- InAgI4 in No. 82, P = 3 GPa: HSE06 hybrid DFT lattice constant a 6.049 Å, lattice constant c 11.77 Å, density 5.633 g/cm³, mean distance to the nearest neighbour 2.725 Å, mean distance from the I site to its 2 nearest neighbours 2.747 Å
- W2La2O9 in No. 2: DFT (PBEsol) lattice constant a 6.986 Å, lattice constant b 7.243 Å, lattice constant c 7.306 Å, density 7.581 g/cm³, mean distance to the nearest neighbour 1.940 Å [measured: a = 7.249, b = 7.288, c = 7.043 Å (neutron powder diffraction, on the paper's own axes)]
- Cd5S4Se in R3m, at 6 GPa: HSE06 hybrid DFT lattice constant a 4.077 Å, lattice constant c 50.01 Å, density 5.324 g/cm³, mean distance to the nearest neighbour 2.487 Å, shortest distance from S to its first shell of neighbours 2.471 Å, longest distance from S to its first shell of neighbours 2.485 Å
- SrBa2As2 in No. 164, (0001)-plane biaxial strain: +1.5%: HSE06 hybrid DFT lattice constant a 5.535 Å, lattice constant c 6.982 Å, density 4.590 g/cm³, mean distance to the nearest neighbour 3.310 Å, shortest distance from As to its first shell of neighbours 3.260 Å, longest distance from As to its first shell of neighbours 3.535 Å
- Zn3BeSeTeS2 in No. 25: r2SCAN meta-GGA lattice constant a 3.909 Å, lattice constant b 7.814 Å, lattice constant c 5.483 Å, density 4.719 g/cm³, mean distance to the nearest neighbour 2.305 Å
- Ru3As7P5 in No. 1: r2SCAN meta-GGA lattice constant a 4.919 Å, lattice constant b 7.487 Å, lattice constant c 7.851 Å, density 6.176 g/cm³, mean distance to the nearest neighbour 2.308 Å, shortest distance from P to its first shell of neighbours 2.281 Å
- Mg2GeO4 in No. 74, P = 4 GPa: r2SCAN meta-GGA lattice constant a 5.777 Å, lattice constant b 11.68 Å, lattice constant c 8.303 Å, density 4.392 g/cm³, mean distance to the nearest neighbour 1.852 Å, shortest distance from O to its first shell of neighbours 1.748 Å [measured: Mg2GeO4 (olivine, Pnma) at ambient pressure: density = 4.029 g/cm³ (single crystal, 298 K)]
- Ga2In2PSb3 in No. 8, P = 3 GPa: r2SCAN meta-GGA lattice constant a 14.24 Å, lattice constant b 4.296 Å, lattice constant c 7.448 Å, density 5.664 g/cm³, mean distance to the nearest neighbour 2.524 Å
- orthorhombic PbCsBr3 in No. 62, +2.4% strain applied along the [100] axis: r2SCAN meta-GGA lattice constant a 10.09 Å, lattice constant b 4.576 Å, lattice constant c 16.82 Å, density 4.960 g/cm³, mean distance to the nearest neighbour 3.119 Å, shortest distance from Pb to its first shell of neighbours 2.866 Å [measured: PbCsBr3 (perovskite, Pnma): a = 5.874 Å (on the paper's own axes); unstrained PbCsBr3 (orthorhombic, Pnma): density = 4.86 g/cm³]
- NiCN2 in No. 187: DFT (PBEsol) lattice constant a 3.054 Å, lattice constant c 9.186 Å, density 4.418 g/cm³, mean distance to the nearest neighbour 1.440 Å, shortest distance from C to its first shell of neighbours 1.235 Å, longest distance from C to its first shell of neighbours 1.240 Å
- MgGa5O8 in F-43m: r2SCAN meta-GGA lattice constant a 8.416 Å, density 5.582 g/cm³, mean distance to the nearest neighbour 1.990 Å, mean distance from Ga to its 4 nearest neighbours 2.000 Å
- Cd2Zn4S3Te3 in P3m1: r2SCAN meta-GGA lattice constant a 4.172 Å, lattice constant c 20.63 Å, density 5.156 g/cm³, mean distance to the nearest neighbour 2.493 Å
- β-cristobalite-type GeO2 in No. 122, (001)-plane biaxial strain: +2%: r2SCAN meta-GGA lattice constant a 5.159 Å, lattice constant c 7.396 Å, density 3.530 g/cm³, mean distance to the nearest neighbour 1.749 Å, shortest distance from O to its first shell of neighbours 1.749 Å, longest distance from O to its first shell of neighbours 1.749 Å [measured: unstrained GeO2 (tetragonal, P42/mnm): density = 6.239 g/cm³ (298 K)]
- Sc2S3 in R-3, at 0.5 GPa: r2SCAN meta-GGA lattice constant a 6.410 Å, lattice constant c 18.20 Å, density 2.863 g/cm³, mean distance to the nearest neighbour 2.544 Å, shortest distance from S to its first shell of neighbours 2.536 Å, longest distance from S to its first shell of neighbours 2.640 Å [measured: Sc2S3 (Fddd) at ambient pressure: density = 2.91 g/cm³]
- NbCrSr2O6 in No. 12, P = 2 GPa: HSE06 hybrid DFT (remark: not the ground state) lattice constant a 9.593 Å, lattice constant b 5.537 Å, lattice constant c 5.556 Å, density 5.744 g/cm³, mean distance to the nearest neighbour 2.087 Å, shortest distance from O to its first shell of neighbours 1.964 Å
- antiperovskite Sc3BIn in Pm-3m: DFT (PBEsol) lattice constant a 4.638 Å, density 4.335 g/cm³, mean distance to the nearest neighbour 2.511 Å, mean distance from In to its 12 nearest neighbours 3.280 Å [measured: a = 4.56 Å (diffraction)]
- Cu3MoTi4 in No. 123: DFT (PBEsol) lattice constant a 3.113 Å, density 6.896 g/cm³, mean distance to the nearest neighbour 2.647 Å
- ZnCu2SiS2Se2 in No. 42, P = 6 GPa: HSE06 hybrid DFT lattice constant a 7.385 Å, lattice constant b 7.538 Å, lattice constant c 10.63 Å, density 4.967 g/cm³, mean distance to the nearest neighbour 2.213 Å, shortest distance from Si to its first shell of neighbours 2.131 Å
- Sr2Zn2GeSn in No. 187: DFT (PBEsol) lattice constant a 4.453 Å, lattice constant c 8.922 Å, density 5.390 g/cm³, mean distance to the nearest neighbour 2.832 Å
- Al3V4 in No. 139: r2SCAN meta-GGA lattice constant a 3.130 Å, lattice constant c 20.27 Å, density 4.761 g/cm³, mean distance to the nearest neighbour 2.571 Å
- 3R-MoSSe in R3m, +1.5% biaxial strain in the (0001) plane: r2SCAN+D3(BJ) lattice constant a 3.286 Å, lattice constant c 18.75 Å, density 5.881 g/cm³, mean distance to the nearest neighbour 2.457 Å, shortest distance from Se to its first shell of neighbours 2.531 Å, longest distance from Se to its first shell of neighbours 2.531 Å
- Ta2Cr2C3 in No. 12, (010)-plane biaxial strain: +3%: r2SCAN meta-GGA lattice constant a 10.64 Å, lattice constant b 2.976 Å, lattice constant c 5.303 Å, density 10.53 g/cm³, mean distance to the nearest neighbour 2.046 Å, shortest distance from Cr to its first shell of neighbours 1.970 Å
- Hf2ZrTiN2 in Amm2: r2SCAN meta-GGA lattice constant a 3.209 Å, lattice constant b 7.534 Å, lattice constant c 7.338 Å, density 9.809 g/cm³, mean distance to the nearest neighbour 2.167 Å
- 3R-MoS2 in R3m: HSE06+D3 lattice constant a 3.136 Å, lattice constant c 18.64 Å, density 5.024 g/cm³, mean distance to the nearest neighbour 2.381 Å, shortest distance from Mo to its first shell of neighbours 2.381 Å, longest distance from Mo to its first shell of neighbours 2.381 Å [measured: a = 3.16, c = 18.33 Å (3R), density = 5.0098 g/cm³ (3R, single crystal)]
- CoB in Cmcm: r2SCAN meta-GGA lattice constant a 2.841 Å, lattice constant b 7.123 Å, lattice constant c 3.014 Å, density 7.594 g/cm³, mean distance to the nearest neighbour 1.942 Å, shortest distance from Co to another atom 2.052 Å [measured: CoB (orthorhombic, Pnma): density = 7.25 g/cm³]
- rock-salt ZrC in No. 225: r2SCAN meta-GGA lattice constant a 4.713 Å, density 6.550 g/cm³, mean distance to the nearest neighbour 2.356 Å, mean distance from C to its 6 nearest neighbours 2.356 Å [measured: a = 4.69 Å (face-centred cubic), density = 6.66 g/cm³ (face-centred cubic, theoretical density)]
- chalcopyrite MgGeAs2: HSE06 hybrid DFT lattice constant a 5.967 Å, lattice constant c 11.11 Å, density 4.144 g/cm³, mean distance to the nearest neighbour 2.483 Å, shortest distance from Mg to its first shell of neighbours 2.620 Å, longest distance from Mg to its first shell of neighbours 2.620 Å
- SnNiF6 in No. 148, P = 2.5 GPa: HSE06 hybrid DFT lattice constant a 5.031 Å, lattice constant c 13.83 Å, density 4.787 g/cm³, mean distance to the nearest neighbour 1.969 Å, shortest distance from Sn to its first shell of neighbours 1.965 Å, longest distance from Sn to its first shell of neighbours 1.965 Å [measured: SnNiF6 (R-3) at ambient pressure: a = 5.152, c = 13.763 Å]
- Mo8Ta in No. 139, P = 1.5 GPa: r2SCAN meta-GGA lattice constant a 9.480 Å, lattice constant c 3.160 Å, density 11.09 g/cm³, mean distance to the nearest neighbour 2.713 Å, shortest distance from Ta to its first shell of neighbours 2.761 Å, longest distance from Ta to its first shell of neighbours 2.761 Å
- Mo2TiSe6 in No. 156: r2SCAN+D3(BJ) lattice constant a 3.358 Å, lattice constant c 19.22 Å, density 6.313 g/cm³, mean distance to the nearest neighbour 2.534 Å, shortest distance from Mo to its first shell of neighbours 2.535 Å, longest distance from Mo to its first shell of neighbours 2.538 Å
- R-Nb2O5 in No. 12: r2SCAN meta-GGA lattice constant a 12.90 Å, lattice constant b 3.824 Å, lattice constant c 3.982 Å, density 4.496 g/cm³, mean distance to the nearest neighbour 1.855 Å, β of the conventional cell 90.70 ° [measured: Nb2O5 (phase not stated): density = 4.55 g/cm³]
- InAl3Sb2As2 in Cm, +0.8% biaxial strain in the (010) plane: r2SCAN meta-GGA lattice constant a 14.30 Å, lattice constant b 4.234 Å, lattice constant c 7.424 Å, density 4.419 g/cm³, mean distance to the nearest neighbour 2.567 Å, shortest distance from Sb to its first shell of neighbours 2.612 Å